Calculated properties

formula & space group & measured & method & remark & result \\
\hline
Ba4Ir2O9 & P-3m1 & - & r2SCAN & the magnetic order is undecided & max. atomic moment 0.80 μB; spontaneous magnetization 0.20 T; magnitude of the spin polarization at the Fermi level 100 %; E(lowest non-FM order) − E(FM) 2 meV per magnetic atom \\
MgNi9O10 & P-1 & - & r2SCAN+U & the magnetic order is undecided & max. atomic moment 1.67 μB; spontaneous magnetization 0.13 T; E(lowest non-FM order) − E(FM) -99 meV per magnetic atom \\
rhodochrosite (MnCO₃) & R3̄c & ordered moment 5 μB (calcite, for Mn) & r2SCAN+U & - & max. atomic moment 4.31 μB; spontaneous magnetization 0.00 T; E(lowest non-FM order) − E(FM) -11 meV per magnetic atom \\
orthorhombic CrVO4 & Cmcm & ordered moment 2.1 μB (CrVO4 type, for Cr, neutron diffraction) & r2SCAN & - & max. atomic moment 2.34 μB; spontaneous magnetization 0.00 T; E(lowest non-FM order) − E(FM) -16 meV per magnetic atom \\
Gd3AlO & Pm-3m & - & r2SCAN & - & max. atomic moment 7.02 μB; spontaneous magnetization 0.00 T; magnitude of the spin polarization at the Fermi level 0.00 %; E(lowest non-FM order) − E(FM) -19 meV per magnetic atom \\
Bi2Fe2Ga2O9 & Pbam & - & r2SCAN+U & - & max. atomic moment 3.98 μB; spontaneous magnetization 0.00 T; E(lowest non-FM order) − E(FM) -14 meV per magnetic atom \\
MgTiIn₂ & P4/mmm & - & r2SCAN+rVV10 & - & max. atomic moment 1.20 μB; spontaneous magnetization 0.00 T; magnitude of the spin polarization at the Fermi level 0.00 %; E(lowest non-FM order) − E(FM) -50 meV per magnetic atom \\
LaSm₂Co & Pnma & - & r2SCAN & 4f moments left out & max. atomic moment 0.07 μB; spontaneous magnetization 0.03 T; magnitude of the spin polarization at the Fermi level 32 % \\
SrMn₂F₆ & P3̄1m & - & r2SCAN+U & the magnetic order is undecided & max. atomic moment 4.27 μB; spontaneous magnetization 0.85 T; E(lowest non-FM order) − E(FM) 0.0 meV per magnetic atom \\
HgMn₂Te₄ & Fd3̄m & - & r2SCAN & - & max. atomic moment 4.13 μB; spontaneous magnetization 0.45 T; magnitude of the spin polarization at the Fermi level 97 %; E(lowest non-FM order) − E(FM) 64 meV per magnetic atom \\
K₃MnO₃ & P2₁/c & - & r2SCAN & - & max. atomic moment 2.97 μB; spontaneous magnetization 0.00 T; E(lowest non-FM order) − E(FM) -43 meV per magnetic atom \\
Hf₂CuAl₃ & R3̄m & - & r2SCAN & the magnetic order is undecided & max. atomic moment 0.18 μB; spontaneous magnetization 0.07 T; magnitude of the spin polarization at the Fermi level 17 %; E(lowest non-FM order) − E(FM) 3 meV per magnetic atom \\
defect chalcopyrite CoGa₂S₄ & - & - & r2SCAN & - & max. atomic moment 2.34 μB; spontaneous magnetization 0.00 T; E(lowest non-FM order) − E(FM) -9 meV per magnetic atom \\
FeVO₄-II & - & FeVO4 (P-1): ordered moment 4.51 μB (for Fe, the largest of three sites, along the ellipse's major axis, at 2 K, by neutron diffraction) & r2SCAN+U & - & max. atomic moment 3.99 μB; spontaneous magnetization 0.00 T; E(lowest non-FM order) − E(FM) -23 meV per magnetic atom \\
MgCr2O4 & Fd-3m & ordered moment 2.63 μB (for Cr, 4.2 K) & r2SCAN & - & max. atomic moment 2.41 μB; spontaneous magnetization 0.00 T; E(lowest non-FM order) − E(FM) -38 meV per magnetic atom \\
Ti₅Mo₃ & C2/m & - & r2SCAN+rVV10 & the magnetic order is undecided & max. atomic moment 0.30 μB; spontaneous magnetization 0.00 T; magnitude of the spin polarization at the Fermi level 0.00 %; E(lowest non-FM order) − E(FM) -3 meV per magnetic atom \\
Ba₃Ca₄ & I4/mmm & - & r2SCAN & - & max. atomic moment 0.10 μB; spontaneous magnetization 0.00 T; magnitude of the spin polarization at the Fermi level 0.00 % \\
LiMnCl₃ & R3̄ & - & r2SCAN+U+rVV10 & - & max. atomic moment 4.48 μB; spontaneous magnetization 0.00 T; E(lowest non-FM order) − E(FM) -1 meV per magnetic atom \\
Sc₃NiSn₂ & Pnma & - & r2SCAN+rVV10 & the magnetic order is undecided & max. atomic moment 0.17 μB; spontaneous magnetization 0.06 T; magnitude of the spin polarization at the Fermi level 6 %; E(lowest non-FM order) − E(FM) 1 meV per magnetic atom \\
CaGdAlO₄ & I4mm & - & r2SCAN & - & max. atomic moment 6.85 μB; spontaneous magnetization 0.00 T; E(lowest non-FM order) − E(FM) -1 meV per magnetic atom \\
Ag₄O₃ & I4₁/amd & - & r2SCAN & the magnetic order is undecided & max. atomic moment 0.26 μB; spontaneous magnetization 0.00 T; E(lowest non-FM order) − E(FM) -4 meV per magnetic atom \\
MnSi₂ & P4/mmm & - & r2SCAN & - & max. atomic moment 0.78 μB; spontaneous magnetization 0.00 T; magnitude of the spin polarization at the Fermi level 0.00 %; E(lowest non-FM order) − E(FM) -13 meV per magnetic atom \\
Ti₃Co₂Ga₃ & P4/mmm & - & r2SCAN & - & max. atomic moment 1.12 μB; spontaneous magnetization 0.00 T; magnitude of the spin polarization at the Fermi level 0.00 %; E(lowest non-FM order) − E(FM) -33 meV per magnetic atom \\
zircon-type TbCrO₄ & - & TbCrO4 (I41/a): ordered moment 8.97 μB (for Tb, 2 K, neutron powder diffraction) & HSE06 & 4f moments left out; the magnetic order is undecided & max. atomic moment 0.77 μB; spontaneous magnetization 0.15 T; E(lowest non-FM order) − E(FM) 1 meV per magnetic atom \\